{"compound": "La3Pt2Cu4", "system": "(001)-oriented film, t_film ≈ 8 Å, surface ∥ parent {10-11}_hex, Ni replacing the outermost Cu", "method": "MVS", "density of electronic states g(E) within roughly 0.2 eV on either side of the Fermi level [states/eV per atom]": 0.445}
{"compound": "Ti5C3P2", "space_group": "R-3m", "system": "neutral P-on-C antisite (site 2 of 2), 40-atom cell, from the pure elements", "method": "HSE06 hybrid DFT", "remark": "doubtful: it includes the strain energy of another functional's geometry", "ΔE_f [eV]": 0.46}
{"compound": "Fe6AlSi", "space_group": "P4/mmm, no. 123", "method": "r2SCAN meta-GGA", "a [Å]": 3.613, "c [Å]": 7.226}
{"compound": "Y4CTe2", "space_group": "C2/m, no. 12", "system": "(001) surface plane, slab thickness = 21.8 Å", "method": "PET-OMAD-S (machine-learned potential)", "surface energy [J m-2]": 0.52}
{"compound": "HfNbTi2O8", "space_group": "Pmm2, no. 25", "system": "neutral oxygen vacancy (site 6 of 8), supercell size: 24 atoms", "method": "v2-sregTM", "density of electronic states g(E) within roughly 0.4 eV on either side of the Fermi level [states/eV per atom]": 0.409}
{"compound": "Rh2AgSe4", "space_group": "I41/amd, no. 141", "system": "chlorine replacing selenium, 1/16 substitution", "method": "TM", "density of electronic states g(E) within roughly 0.4 eV on either side of the Fermi level [states/eV per atom]": 0.457}
{"compound": "ordered MoS1.5Te0.5", "space_group": "P2/m, no. 10", "method": "r2SCAN+rVV10", "calculated max. energy gap near E_F [eV]": 0.575, "calculated ε(lowest unoccupied) − ε(highest occupied) [eV]": 0.575}
{"compound": "Ta2Si", "space_group": "I4/mcm, no. 140", "system": "erbium replacing tantalum, 1/16 substitution", "method": "HSE06 hybrid DFT", "density of electronic states g(E) within roughly 0.4 eV on either side of the Fermi level [states/eV per atom]": 0.444, "DOS spin polarization near E_F [%]": 0.32, "total magnetization of the cell [Bohr magnetons]": 3.094, "maximum site-projected spin moment [Bohr magnetons]": 3.030}
{"compound": "cubic perovskite SrSiO3", "system": "hydrogen replacing oxygen, 1/24 substitution", "method": "HSE06 hybrid DFT", "substitution energy E_sub [eV]": 5.75}
{"compound": "chalcopyrite CuGaTe2", "space_group": "I-42d, no. 122", "method": "DFT (PBEsol)", "median optical transition energy [eV]": 2.814}
{"compound": "NiNb2S4TeSe", "space_group": "P-1", "method": "DFT (PBEsol)", "remark": "doubtful: it includes the strain energy of another functional's geometry", "formation energy from the elements [eV/atom]": -0.81}
{"compound": "FrVN2", "space_group": "Fd-3m, no. 227", "method": "HSE06 hybrid DFT", "calculated max. energy gap near E_F [eV]": 1.272, "calculated ε(lowest unoccupied) − ε(highest occupied) [eV]": 1.272}
{"compound": "orthorhombic LaTiO3", "space_group": "Pnma", "system": "(100) surface, 5.6 Å film", "method": "optPBE-vdW", "WF [eV]": 2.93}
{"compound": "NbSn2S3Se3", "space_group": "P3m1, no. 156", "system": "arsenic replacing selenium (site 1 of 3), 1/12 substitution", "method": "rVV10", "density of electronic states g(E) within roughly 0.4 eV on either side of the Fermi level [states/eV per atom]": 0.274}
{"compound": "A15 V3Au", "space_group": "Pm-3n", "system": "Ag substituting for V, 1 in 24", "method": "r2SCAN meta-GGA", "a [Å]": 4.853, "average distance from the impurity site to the 14 nearest atoms [Å]": 2.857, "relative variation of the volume per atom [%]": 0.796}
{"compound": "ZnCdHg6Te8", "space_group": "Pm, no. 6", "method": "PET-MAD-S 1.6 (machine-learned potential)", "K_0 [GPa]": 40}
{"compound": "Pb2CdSn3S6", "space_group": "P-1", "system": "In substituting for Cd, 1 in 4", "method": "SOGGA", "remark": "doubtful: it includes the strain energy of another functional's geometry", "substitution energy E_sub [eV]": 0.09}
{"compound": "W4SnS10", "space_group": "Cm, no. 8", "method": "PET-OMat-S+D3(BJ) (machine-learned potential)", "K_0 [GPa]": 50}
{"compound": "Mg2Pb3S3Se2", "space_group": "C2/m", "system": "Br substituting for S (next to 3 Mg and 3 Pb), 1 in 9", "method": "PET-OMAD-S (machine-learned potential)", "substitution energy E_sub [eV]": 0.02}
{"compound": "Mg6InSn", "space_group": "P4/mmm, no. 123", "system": "thallium replacing indium, 1/8 substitution", "method": "DFT-LDA", "remark": "doubtful: it includes the strain energy of another functional's geometry", "substitution energy E_sub [eV]": 0.12}
{"compound": "NiSi", "space_group": "C2/m, no. 12", "method": "r2SCAN meta-GGA", "closest atom–atom distance [Å]": 2.279}
{"compound": "SiGe", "space_group": "P21/m", "method": "DFT (PBEsol)", "calculated minimum direct energy gap [eV]": 0.458}
{"compound": "ZnTeMoO6", "space_group": "P21212, no. 18", "method": "rVV10", "formation energy from the elements [eV/atom]": -1.69}
{"compound": "CoI2O6", "space_group": "P21, no. 4", "method": "HSE06 hybrid DFT", "calculated band gap E_g [eV]": 4.01, "expt.": "band gap 3.7 eV (powder, optical absorption edge)"}
{"compound": "Rb2RuCl4Br2", "space_group": "I4/mmm, no. 139", "system": "(100) surface plane, slab thickness = 10.7 Å", "method": "DFT (PBEsol)", "total magnetic moment per atom [μB/atom]": 0.22}
{"compound": "BaBi2As", "space_group": "C2/m", "method": "HSE06 hybrid DFT", "remark": "doubtful: it includes the strain energy of another functional's geometry", "E_mix (ref. BaAs3 and BaBi3, both C2/m) [meV/atom]": 69.75}
{"compound": "Sc3PdAg3O8", "space_group": "C2/m, no. 12", "system": "cadmium replacing silver (site 2 of 2), 1/6 substitution", "method": "r2SCAN+D3(BJ)", "remark": "doubtful: the cells may differ in a second way, such as a distortion that only some of them made, so their differences needn't come from the stated change", "substitution energy E_sub [eV]": -1.06}
{"compound": "Sc2PdSi2", "space_group": "P4/mbm, no. 127", "system": "(100) surface plane, slab thickness = 6.3 Å", "method": "HSE06 hybrid DFT", "calculated band gap E_g [eV]": 0.00}
{"compound": "Y2PtIn", "space_group": "P4/mmm, no. 123", "method": "r2SCAN+SOC", "density of electronic states g(E) within roughly 0.2 eV on either side of the Fermi level [states/eV per atom]": 0.561, "average Fermi velocity [10⁵ m/s]": 5.234}
{"compound": "Na2CoS2", "space_group": "Ibam", "system": "Sb substituting for S, 1 in 12", "method": "DFT-LDA", "remark": "doubtful: it includes the strain energy of another functional's geometry", "substitution energy E_sub [eV]": 1.89}
{"compound": "BaNiO2", "space_group": "Cmcm, no. 63", "system": "(100) surface plane, slab thickness = 11.3 Å", "method": "r2SCAN meta-GGA", "surface energy [J m-2]": 1.23}
{"compound": "Cu3Al4", "space_group": "R-3m", "system": "(11-20) surface, 5.6 Å film", "method": "HSE06 hybrid DFT", "calculated band gap E_g [eV]": 0.00}